Calculated properties

We ran PBEsol on TiTaCu2 in P-6m2, no. 187 and found that its DOS within ~0.2 eV of EF is 0.992 states/eV per atom, its avg. Fermi velocity vF is 2.712 10⁵ m/s, its polarization-averaged intraband plasma energy is 4.558 eV, its ωp (basal plane) is 4.401 eV, its free-carrier plasma energy in the c direction is 4.857 eV and its directionally averaged resistivity–mean free path product is 9.241 10⁻¹⁶ Ω m².
We ran PBEsol on Na in Im-3m (+1% biaxial strain in the (110) plane) and found that its DOS within ~0.2 eV of EF is 0.459 states/eV per atom, its avg. Fermi velocity vF is 10.69 10⁵ m/s, its polarization-averaged intraband plasma energy is 6.000 eV, its directionally averaged resistivity–mean free path product is 14.08 10⁻¹⁶ Ω m², its E_strain is 0.090 meV per atom and its half-trace of the in-plane stress tensor (compression negative) is 0.088 GPa. When unstrained Na (Im-3m) is measured, the plasma energy is 5.7 eV (Drude fit to optical data).
When tetragonal Pt2Si (under biaxial strain of +3% in the (001) plane, other dimensions fixed) is calculated with PBEsol, the DOS within ~0.2 eV of EF is 0.354 states/eV per atom, the avg. Fermi velocity vF is 7.799 10⁵ m/s, the polarization-averaged intraband plasma energy is 6.723 eV, the ωp (basal plane) is 5.798 eV, the free-carrier plasma energy in the c direction is 8.267 eV and the directionally averaged resistivity–mean free path product is 11.20 10⁻¹⁶ Ω m².
We ran PBEsol on face-centered cubic Pd and found that its DOS within ~0.2 eV of EF is 2.120 states/eV per atom, its avg. Fermi velocity vF is 2.958 10⁵ m/s, its G_VRH is 53.21 GPa, its E_VRH is 146.9 GPa, its elastic modulus C11 is 245.6 GPa and its elastic modulus C12 is 182.9 GPa. As measured, it has a shear modulus of 48.3 GPa, a Young's modulus of 117 GPa (fcc), a C11 of 221 GPa (fcc, single crystal) and a C12 of 176 GPa (cubic, single crystal).
When WRu2Al in Fm-3m, no. 225 (at the lattice parameters of NbRu2Al) is calculated with PBEsol, the DOS within ~0.2 eV of EF is 1.199 states/eV per atom and the avg. Fermi velocity vF is 2.335 10⁵ m/s.
We ran PBEsol on AlNbCO in P3m1 (on the lattice of AlNbCN) and found that its DOS within ~0.2 eV of EF is 0.190 states/eV per atom, its avg. Fermi velocity vF is 3.965 10⁵ m/s, its polarization-averaged intraband plasma energy is 2.631 eV, its ωp (basal plane) is 2.561 eV, its free-carrier plasma energy in the c direction is 2.765 eV and its directionally averaged resistivity–mean free path product is 32.09 10⁻¹⁶ Ω m².
When TaNb in Pm-3m, no. 221 is calculated with r2SCAN, the DOS within ~0.2 eV of EF is 1.409 states/eV per atom, the avg. Fermi velocity vF is 5.561 10⁵ m/s, the G_VRH is 47.85 GPa, the E_VRH is 132.4 GPa, the elastic modulus C11 is 265.4 GPa and the elastic modulus C12 is 151.5 GPa.
When PdNiSi4 in P4/mmm, no. 123 (at the lattice parameters of CoNiSi4) is calculated with PBE, the DOS within ~0.2 eV of EF is 0.269 states/eV per atom.
When NiSi2 in Fm-3m, no. 225 (at p = 5 GPa) is calculated with LDA, the DOS within ~0.2 eV of EF is 0.290 states/eV per atom and the avg. Fermi velocity vF is 6.574 10⁵ m/s.
When Ag in Fm-3m, no. 225 is calculated with PBEsol (remark: doubtful), the DOS within ~0.2 eV of EF is 0.264 states/eV per atom.
We ran PBEsol on VFe2Ga in Fm-3m (remark: doubtful: the average over energy may be far from the value at the Fermi level itself, and can even change the other way) and found that its DOS within ~0.2 eV of EF is 0.152 states/eV per atom.
We ran LDA on CaAuSb in F-43m (on the lattice of CaAuBi) and found that its DOS within ~0.2 eV of EF is 0.087 states/eV per atom.